Simulation summary

Formula	Space group	System	Theory	Remark	Result	observed
B2 RhTi	-	-	r2SCAN	-	volume 14.8 Å³ per atom	RhTi (P4/mmm): volume = 14.95 Å³/atom (diffraction)
hexagonal Zn6CuZr2	P6/mmm, No. 191	-	SG4	-	volume 15.5 Å³ per atom	-
monoclinic Pt2TiS3Se3	Cm, No. 8	-0.75% biaxial strain in the (001) plane	HSE06+D3(BJ)	-	theoretical smallest direct gap 1.280 eV	-
tetragonal Mo3Si2	P4/mbm, No. 127	on the lattice of Nb3Si2	HSE06	doubtful: the average over energy may be far from the value at the Fermi level itself, and can even change the other way	density of states within about 0.2 eV of the Fermi level 0.507 states/eV per atom	-
tetragonal AlGaCu4TiSc	P4/mmm, No. 123	-	HSE06	doubtful: it includes the strain energy of another functional's geometry	formation energy -0.37 eV per atom	-
tetragonal Ca3PN3	P4/mmm, No. 123	-	HSEsol	-	bulk modulus 82 GPa	-
monoclinic SnHgLi2SeTe3	Cm, No. 8	-	r2SCAN	without LO-TO splitting	highest zone-center phonon frequency 350 cm⁻¹	-
trigonal ordered InSb0.75As0.25	P3m1, No. 156	-	HISS	-	theoretical band gap 0.00 eV	-
CaPb2Br6	R-3m	-	optB88-vdW	-	bulk modulus 18 GPa	-
monoclinic Sn2ZrS2Se4	C2/m, No. 12	-	vdW-DF3-opt1	doubtful: the gap is so narrow that the bands may be crossed or inverted	theoretical band gap 0.09 eV	-
tetragonal Ga4GeSb2Te	I-42m, No. 121	-	r2SCAN	-	density 5.414 g/cm³; mean distance to the nearest neighbour 2.537 Å; lattice constant a 6.051 Å; lattice constant c 12.11 Å; mean distance from the Ga site to its 4 nearest neighbours 2.625 Å	-
hexagonal MgSr5	P-6m2, No. 187	-	HSEsol+SOC	-	density of states within about 0.2 eV of the Fermi level 1.091 states/eV per atom	-
tetragonal Zn2SrP4	I4/mmm, No. 139	-	r2SCAN	-	volume 20.7 Å³ per atom	-
In4AlN5	I-4m2	-	LAK	doubtful: it includes the strain energy of another functional's geometry	formation energy -0.40 eV per atom	-
orthorhombic SnO2	Pnma, No. 62	-	optPBE-vdW	-	volume 13.6 Å³ per atom	SnO2 (P42/mnm): volume = 11.97 Å³/atom (diffraction)
B3 AlAs	-	-	PBEsol	-	mean lattice thermal conductivity at 300 K 75.12 W/(m K); mean lattice thermal conductivity at 300 K with a single isotope of each element 75.12 W/(m K)	thermal conductivity = 0.8 W/(cm K) (300 K)